DFT results

Q: What does GGA-PBEsol give for Ag$_2$CoAl [P3m1, no. 156] (external pressure of 2.5 GPa)?
A: The volume is 14.3 Å³/atom.

Task: estimate the GGA-PBEsol result for SrGaSn [P63/mmc].
Answer: volume 27.4 Å³/atom
Experiment gives SrGaSn (P63/mmc) a volume of 27.91 Å³/atom (diffraction).

Q: What does GGA-PBE give for MgCu$_3$S$_2$Se$_2$ [P3m1, no. 156]?
A: The volume is 20.6 Å³/atom.

Q: What does rev-vdW-DF2 give for GaBNP [Pmm2, no. 25]?
A: The volume is 16.5 Å³/atom.

Q: What does GGA-PBEsol give for InGa4P5 [R3m]?
A: The volume is 21.1 Å³/atom.

Task: estimate the CHGNet 0.3.0 (machine-learned potential) result for CuFeOS [P3m1, no. 156] (remark: not the ground state).
Answer: volume 15.2 Å³/atom
In the lab, CuFeOS (P4/nmm) shows a volume of 15.78 Å³/atom (296 K, diffraction).

Q: What does GGA-PBEsol give for GaAl$_3$Sb$_4$ [Pmm2, no. 25]?
A: The volume is 27.8 Å³/atom.

Q: What does GGA-PBEsol give for CoRu [R-3m] (remark: not the ground state)?
A: The volume is 11.8 Å³/atom.

Q: What does EAM (force field) give for FePtNi$_6$ [Pmm2, no. 25] (biaxially strained by -0.5% in the (001) plane)?
A: The volume is 11.1 Å³/atom.

Task: estimate the PET-OMat-S (machine-learned potential) result for Ni4InGaSn2 [Pmmm].
Answer: volume 15.2 Å³/atom

Q: What does optB88-vdW give for ScInN$_2$ [R$\bar{3}$m, no. 166]?
A: The volume is 12.4 Å³/atom.

Q: What does vdW-DF-cx give for Rh [P6$_3$/mmc, no. 194]?
A: The volume is 13.7 Å³/atom.
In the lab, Rh (Fm-3m) shows a volume of 13.75 Å³/atom (diffraction).

Task: estimate the r²SCAN result for Ta2V3CN4 [P3m1].
Answer: volume 9.7 Å³/atom

Task: estimate the PET-OMat-S (machine-learned potential) result for Zn$_6$S$_3$SeTe$_2$ [P3m1, no. 156].
Answer: volume 23.8 Å³/atom

Q: What does GGA-PBEsol give for HfZrO$_4$ [C2/m, no. 12]?
A: The volume is 14.1 Å³/atom.

Q: What does PET-OMat-S (machine-learned potential) give for Ir3Ru2PtSi3 [Amm2]?
A: The volume is 14.3 Å³/atom.